K (Cmcm); r²SCAN; volume: 76.8 Å³ per atom; vs measured: K (Im-3m): volume 72.23 Å³/atom (78 K, diffraction)
tetragonal Ag₃ZnGa₁₂ (P4/mmm, #123); r²SCAN; volume: 17.4 Å³ per atom
orthorhombic ScAg₅Zn₂ (Amm2, #38); r²SCAN; volume: 17.1 Å³ per atom
monoclinic Rb₆Au₃BrCl₂ (C2/m, #12); r2SCAN+rVV10; volume: 38.4 Å³ per atom
monoclinic Pb₂US₄Br (C2/m, #12); r2SCAN+rVV10; volume: 26.3 Å³ per atom
orthorhombic Fe₁₄IrGe (Cmmm, #65); r²SCAN; volume: 12.1 Å³ per atom
tetragonal Na₃PdH₅ (P4/mbm, #127); r²SCAN; volume: 12.1 Å³ per atom
tetragonal Cs₂TlMg₂F₇ (I4/mmm, #139); r²SCAN; volume: 16.3 Å³ per atom
monoclinic FeU₂S₅ (C2/c, #15); r²SCAN; volume: 20.4 Å³ per atom
tetragonal magnesium cyanamide (I4̄2d, #122); r²SCAN; volume: 13.8 Å³ per atom
monoclinic Rb₂Co₂PaO₆ (Cm, #8); r2SCAN+U; volume: 17.6 Å³ per atom
Cu5Al2Si (Pbam); r²SCAN; volume: 12.3 Å³ per atom
monoclinic PbCo(PO₄)₂ (C2/m, #12); r2SCAN+U; volume: 12.3 Å³ per atom
Cs3Cr2SnCl9 (C2); r2SCAN+U+rVV10; volume: 28.4 Å³ per atom
Y5Ag4Ga (P4/mmm); r²SCAN; volume: 23.6 Å³ per atom
Zr2BBr2 (R-3m); r2SCAN+rVV10; volume: 21.0 Å³ per atom